Computed values

1. Ga₇As₅Sb₂ (Imm2, no. 44), neutral antimony on the arsenic site (site 3 of 3), 28-atom cell, chemical potentials of the pure elements: HSE06 (remark: doubtful: it includes the strain energy of another functional's geometry) formation energy 0.54 eV
2. intermetallic MnNi₃Sn₈ (P422, no. 89): PBEsol theoretical E_gap 0.00 eV
3. cadmium zinc sulfide CdZn₂S₃ (Imm2, no. 44), (100) facet, 3.9 Å thin film: r2SCAN E_surf 0.41 J/m2
4. intermetallic Pt₂Pd (I4/mmm, no. 139), (110) facet, 3.9 Å thin film: PBEsol vacuum work function 5.65 eV
5. Zn₅S₂Se₃ (Cm, no. 8), copper-for-zinc substitution (site 3 of 3), 1 in every 15 substituted: HSE06 (remark: doubtful: the run may have ended in a false, metastable or unconverged electronic or spin state) theoretical max. energy gap near EF 1.971 eV, theoretical electronic gap between occupied and empty levels 0.000 eV, total spin moment per cell 0.500 Bohr magnetons, maximum local spin moment 0.154 Bohr magnetons [experiment: ZnS0.4Se0.6 (alloy, F-43m): band gap 2.83 eV (film, optical transmittance)]
6. intermetallic SrPd₃Au₂ (P6/mmm, no. 191), neutral gold on the palladium site, 36-atom cell, chemical potentials of the pure elements: HSE06 (remark: doubtful: it includes the strain energy of another functional's geometry) formation energy -0.17 eV
7. rubidium potassium calcium hydride RbKCaH₄ (I4mm, no. 107): PBEsol static dielectric constant 12.9
8. TaNbCo4Al2 (P4/mmm): MACE-MPA-0 (machine-learned potential) mixing enthalpy with respect to Fm-3m NbCo₂Al and Fm-3m TaCo₂Al -1.596 meV/atom
9. rhodium palladium arsenide RhPdAs (P4/nmm, no. 129), (100) facet, 5.8 Å thin film: PBEsol E_surf 1.49 J/m2
10. gamma-YDS, antimony-for-silicon substitution, 1 in every 8 substituted: SCAN0 (remark: doubtful) theoretical max. energy gap near EF 3.099 eV
11. Be₈SeO₇ (P3m1, no. 156): HSE06 theoretical E_gap 5.77 eV
12. intermetallic La₂Pd₃Zn₄Al (P-4m2, no. 115), neutral helium at an interstitial site, 30-atom cell, chemical potentials of the pure elements: PBEsol formation energy 1.83 eV